Q: What does TPSS give for hexagonal vanadium nitride [P6_3mc, hexagonal]?
A: The average volume per atom is 10.7 Å3/atom.
Experiment gives VN (Fm-3m) a volume of 8.77 Å³/atom (diffraction).